Pd3P2S8 (space group P-3m1), -3% uniaxial strain along [1-100]
functional: PBE+D3(BJ)
lowest ω<sub>opt</sub>(Γ) (< 0 if imaginary): 76.53 cm⁻¹
average ε<sub>∞</sub>: 7.359
isotropically averaged refractive index n(λ → ∞): 2.713

CrFeHgZn (space group No. 99), at a pressure of 4 GPa
functional: GGA-PBEsol
remark: not the ground state
electronic DOS in a window of about ±0.2 eV centered on the Fermi energy: 0.815 states/eV per atom
mean Fermi velocity ⟨v<sub>F</sub>⟩: 2.050 10⁵ m/s
DOS spin polarization near E<sub>F</sub>: -50.78 %
highest spin magnetic moment among all atomic sites: 2.777 μ_B

BaCa3 (space group Fm-3m)
functional: GGA-PBEsol
bulk elastic modulus: 15 GPa

SnSrTi2O6 (space group Amm2)
functional: MACE-MPA-0 (machine-learned potential)
VRH shear modulus G: 42.90 GPa
VRH Young's modulus: 106.8 GPa
Poisson's ratio ν<sub>H</sub> in the Hill approximation: 0.245
longitudinal wave speed c<sub>L</sub> in a polycrystal: 5.214 km/s
transverse elastic wave velocity in the polycrystal: 3.029 km/s
elastic Debye temperature θ<sub>D</sub>: 413.8 K

TiPdGe (space group No. 189), -3% [11-20] uniaxial strain, lateral dimensions fixed
functional: vdW-DF-cx
electronic DOS in a window of about ±0.2 eV centered on the Fermi energy: 0.476 states/eV per atom

Ge5STe4 (space group Cm), +1.2% biaxial strain in the (001) plane
functional: GLLB-SC
directional harmonic mean hole mass ⟨1/m<sub>h</sub>*⟩⁻¹: 0.292 mₑ

Rh2O3(II)-type In<sub>2</sub>O<sub>3</sub>
functional: PET-OMat-S+D3(BJ) (machine-learned potential)
volume per atom: 13 Å³/atom
measured: In2O3 (R-3c): volume = 12.61 Å³/atom (diffraction)

CdZn3S3Se (space group P3m1), +1.5% biaxial strain in the (0001) plane
functional: Stillinger-Weber (force field)
lowest ω<sub>opt</sub>(Γ) (< 0 if imaginary): 60.10 cm⁻¹

LuAuGe (space group P63mc)
functional: LDA
volume per atom: 19 Å³/atom
measured: volume = 19.68 Å³/atom (diffraction)

In2AlNSb2 (space group C2/m)
functional: r²SCAN
electronic DOS in a window of about ±0.4 eV centered on the Fermi energy: 0.319 states/eV per atom

TaTiWC3 (space group I4mm)
functional: PET-OMat-S (machine-learned potential)
bulk elastic modulus: 317 GPa

Cs<sub>3</sub>LuBr<sub>6</sub> (space group No. 225), at a pressure of 0.5 GPa
functional: PET-OMAD-S (machine-learned potential)
volume per atom: 42 Å³/atom

LaFe3B4O12 (space group R32)
functional: HSEsol
remark: not the ground state
calculated electronic band gap: 3.4 eV

CaCO<sub>3</sub> (space group No. 150)
functional: SCAN
remark: doubtful: it includes the strain energy of another functional's geometry
total energy with respect to the Pnma structure: -3.92 meV/atom

TaNbCN (space group Pmm2)
functional: PET-OMat-S (machine-learned potential)
volume per atom: 11 Å³/atom

high-temperature Ru<sub>2</sub>Ge<sub>3</sub>, ε<sub>biax</sub> = +0.75% in the (001) plane
functional: r²SCAN
a: 5.782 angstrom
lattice constant c: 9.216 angstrom
density: 9.054 g/cm³
average nearest-neighbour interatomic distance: 2.420 angstrom
minimum first-shell distance around Ru: 2.395 angstrom
longest Ru bond length in the first coordination shell: 2.707 angstrom
measured: unstrained Ru2Ge3 (orthorhombic, Pbcn): density = 9.23 g/cm³; unstrained Ru2Ge3 (tetragonal Ru2Si3 type, P-4c2): a = 5.709 Å (x-ray diffraction)

LiSbS<sub>2</sub> (space group No. 141), at a pressure of 4 GPa
functional: r²SCAN
remark: doubtful: it includes the strain energy of another functional's geometry
enthalpy difference with respect to the Pmmm structure: -311.4 meV/atom

SiCO<sub>4</sub> (space group No. 3), ε<sub>biax</sub> = -3.6% in the (010) plane
functional: GGA-PBEsol
longest C bond length in the first coordination shell: 1.426 angstrom
strain along the (010) plane normal: 2.765 %

TaPtS<sub>3</sub>Se, free-standing 2D crystal, biaxial in-plane strain ε = +2%
functional: MACE-MPA-0 (machine-learned potential)
energy difference ΔE with respect to the unstrained lattice: 9.071 meV/atom
average in-plane stress (tensile positive): 1.975 N/m

Sr<sub>2</sub>ZrSnO<sub>6</sub> (space group No. 87), ε<sub>biax</sub> = +2% in the (110) plane
functional: PBE+SOC
calculated electronic band gap: 3.9 eV

AuIn<sub>3</sub> (space group No. 139)
functional: RPBE+D3
electronic DOS in a window of about ±0.2 eV centered on the Fermi energy: 0.412 states/eV per atom
mean Fermi velocity ⟨v<sub>F</sub>⟩: 12.78 10⁵ m/s

SnGeSeTe (space group No. 160), strained +3.38% in shear between [0001] and [1-100]
functional: GGA-PBEsol
remark: doubtful: the gap is so narrow that the bands may be inverted
directional harmonic mean hole mass ⟨1/m<sub>h</sub>*⟩⁻¹: 0.119 mₑ

LiMnO<sub>2</sub> (space group No. 2), biaxially strained by -4.5% in the (001) plane, cell otherwise fixed
functional: r²SCAN
total magnetic moment per atom: 0.0 μB per atom

RuO4 (space group P-43n), at 2 GPa
functional: rev-vdW-DF2
volume per atom: 14 Å³/atom

Mn<sub>3</sub>NiN (space group No. 221), ε_[001] = -0.75%, uniaxial
functional: GGA-PBEsol
total magnetic moment per atom: 1.4 μB per atom

MoSi (space group No. 198)
functional: WC
electronic DOS in a window of about ±0.2 eV centered on the Fermi energy: 0.675 states/eV per atom

Y<sub>2</sub>TiSiO<sub>7</sub> (space group No. 8)
functional: r2SCAN+rVV10
volume per atom: 14 Å³/atom

ZrO2 (space group Pca21), +1.6% uniaxial strain along [001], other dimensions held
functional: GGA-PBE
average nearest-neighbour interatomic distance: 2.081 angstrom
minimum first-shell distance around Zr: 2.050 angstrom
longest Zr bond length in the first coordination shell: 2.328 angstrom

B<sub>2</sub>NAs (space group No. 115)
functional: LDA
bulk elastic modulus: 212 GPa

BeCdNCl (space group No. 156)
functional: WC
ΔE<sub>f</sub>: -0.4 eV/atom

Ga6P5As (space group Cm)
functional: PET-OMAD-S (machine-learned potential)
lowest ω<sub>opt</sub>(Γ) (< 0 if imaginary): 66.12 cm⁻¹

WMoSe2Te2 (space group P3m1)
functional: r²SCAN
remark: doubtful: it includes the strain energy of another functional's geometry
ΔE<sub>f</sub>: -0.4 eV/atom